DFT results

MnCo3 in P4/mmm / r²SCAN / magnetic moment per atom: 2.29 μ_B/atom; vs experiment: Co0.75Mn0.25 (alloy, Fm-3m): saturation moment per atom 0.5 μB (magnetisation)
VCr3Al in #8 / r²SCAN / magnetic moment per atom: 0.00 μ_B/atom
Ac2PaPuN6 in #14 / r²SCAN / magnetic moment per atom: 0.00 μ_B/atom
Ce2PtSi2 in #12 / r²SCAN / magnetic moment per atom: 0.44 μ_B/atom